* pseudobrookite Ga₂TiO₅: r2SCANh calculated least direct gap 4.45 eV, calculated band gap with spin-orbit coupling 4.36 eV, density 5.05 g/cm³, energy above competing phases 43 meV/atom
* CuMoF₅ [P1̄]: r2SCAN+U calculated least direct gap 0.81 eV
* lithium aluminium hydride [P2₁/c]: r2SCANh calculated least direct gap 5.59 eV, density 1.25 g/cm³, energy above competing phases -8 meV/atom [lab value: LiAlH4 (monoclinic, P21/c): density 0.917 g/cm³]
* ilmenite-type NiMnO3 [R-3]: DFT (r2SCAN) calculated least direct gap 1.77 eV [lab value: NiMnO3 (rhombohedral, R-3): band gap 2.2 eV (nanostructure, UV-visible absorption)]
* ZnInPTe [P3m1]: hybrid DFT (HSE06) calculated least direct gap 1.29 eV
* FeVO₃ [C2/m]: hybrid DFT (HSE06) calculated least direct gap 0.92 eV
* BaZnSb₂O₅ [P4mm]: DFT (r2SCAN) calculated least direct gap 1.42 eV
* K3FeO2 [P41212]: hybrid DFT (HSE06) calculated least direct gap 2.63 eV
* VWSiO5 [C2/c]: hybrid DFT (HSE06) calculated least direct gap 1.30 eV, density 5.97 g/cm³, energy above competing phases 165 meV/atom
* HgZnSeI₂ [Cm]: hybrid DFT (HSE06) calculated least direct gap 2.25 eV, calculated band gap with spin-orbit coupling 2.02 eV
* ordered InTe₀.₅S₂.₅ [P1̄]: r2SCAN+rVV10 calculated least direct gap 2.15 eV
* Ni2TiSiO6 [C2/c]: r2SCAN+U calculated least direct gap 2.93 eV
* AgAl3O5 [Cm]: DFT (r2SCAN) calculated least direct gap 2.65 eV
* YPdF₇ [P2₁]: hybrid DFT (HSE06) calculated least direct gap 4.05 eV
* Cs₃GeTeS₃ [C2/m]: DFT (r2SCAN) calculated least direct gap 1.51 eV
* orthorhombic bismuth metasilicate [Cmc2₁]: hybrid DFT (HSE06) calculated least direct gap 4.02 eV
* Be₂Sc₃O₂N₃ [Cmc2₁]: hybrid DFT (HSE06) calculated least direct gap 1.47 eV
* ScGa₃O₆ [C2/m]: DFT (r2SCAN) calculated least direct gap 3.42 eV
* CaHg₂Cl₆ [P3̄1m]: hybrid DFT (HSE06) calculated least direct gap 3.92 eV, calculated band gap with spin-orbit coupling 3.45 eV
* rhombohedral bismuth ferrite [R3c]: hybrid DFT (HSE06) calculated least direct gap 3.48 eV
* Cs₂Ba₂Te₃ [I4/mmm]: hybrid DFT (HSE06) calculated least direct gap 1.88 eV, calculated band gap with spin-orbit coupling 1.75 eV
* Li₂CuSiO₄ [C2/c]: hybrid DFT (HSE06) calculated least direct gap 4.08 eV
* Mg₄(BH₄)(BO₃)₂F [P2]: hybrid DFT (HSE06) calculated least direct gap 6.69 eV
* Cr₂ZrO₄ [I4₁/a]: hybrid DFT (HSE06) calculated least direct gap 2.35 eV, calculated band gap with spin-orbit coupling 2.35 eV